| Crystal | Space group | System | observed | Method | Volume [Å³/atom] |
|---|---|---|---|---|---|
| CsNaPb2Se3 | P-1 | - | - | r2SCAN+rVV10 | 31.7 |
| D023 Pd3Tl | - | - | - | DFT-r2SCAN | 16.5 |
| YHg | Pm-3m | no spin | YHg (Pm-3m): volume = 24.92 Å³/atom (diffraction) | DFT-r2SCAN | 25.4 |
| Li2HgO2 | Fddd, #70 | - | - | DFT-r2SCAN | 11.5 |
| KIOF4 | P1 | - | - | DFT-r2SCAN | 17.5 |
| U2FeSb4 | P-4m2, #115 | - | - | DFT-PBE | 24.2 |
| MnW2Cl8 | P2/m, #10 | - | - | r2SCAN+U+rVV10 | 23.8 |
| LaTh2FeSb6 | C222, #21 | - | - | DFT-r2SCAN | 28.5 |
| SrNiGe | Pnma | - | volume = 22.71 Å³/atom (293 K, diffraction) | DFT-PBE | 23.0 |
| MgMn2Fe3O8 | Cm, #8 | - | - | r2SCAN+U | 11.0 |
| LiNiO2 | Pna2_1, #33 | - | - | r2SCAN+U | 10.6 |
| RbF | Amm2, #38 | - | RbF (Fm-3m): volume = 22.43 Å³/atom (diffraction) | r2SCAN+rVV10 | 19.5 |
| KIr2Ga2 | I4/mmm, #139 | - | - | DFT-r2SCAN | 19.1 |
| Th2Zn17-type Gd2Co17 | - | - | volume = 13.01 Å³/atom (diffraction) | DFT-r2SCAN | 12.7 |
| V2MoRe | Fm-3m, #225 | - | - | DFT-r2SCAN | 14.0 |
| S8O | P-1 | - | S8O (Pca21): volume = 23.66 Å³/atom (diffraction) | r2SCAN+D4 | 24.8 |
| Gd3LuAs4 | Pm-3m, #221 | - | - | DFT-r2SCAN | 24.9 |
| InTeBr | P2_1/c, #14 | - | volume = 34.31 Å³/atom (diffraction) | DFT-PBE | 40.7 |
| Cs4Fe4O7F2 | P321, #150 | - | - | DFT-r2SCAN | 21.3 |
| MoCr3Si8 | P4/mmm, #123 | - | - | DFT-r2SCAN | 12.1 |
| chalcopyrite CuInS2 | I-42d, #122 | - | volume = 21.22 Å³/atom (diffraction) | r2SCAN+rVV10 | 20.9 |
| NaAu2Ga2 | Pmmn | no spin | - | DFT-r2SCAN | 20.0 |
| ZrTiSi | P-62m, #189 | - | - | DFT-PBE | 17.7 |
| Y3Mg3AlSi2 | P-62m | - | - | DFT-r2SCAN | 22.1 |
| NaCuFeF6 | C2/c, #15 | - | - | DFT-PBE | 12.6 |
| PbGeF8 | R-3, #148 | - | - | DFT-r2SCAN | 14.1 |
| Ca2VO4 | Cmce, #64 | - | - | DFT-r2SCAN | 11.8 |
| FeO(OH)2 | P1, #1 | - | - | r2SCAN+U | 7.9 |
| TaCr2B4P | P-6m2 | - | - | DFT-r2SCAN | 9.6 |
| Cs2ScBr5 | P4/mmm, #123 | - | - | r2SCAN+rVV10 | 38.9 |
| Fe2CuBe3 | P6_3/mmc, #194 | - | - | DFT-r2SCAN | 9.5 |
| CsAuHfSe2S | Cmcm, #63 | nonmagnetic calculation | - | DFT-r2SCAN | 26.9 |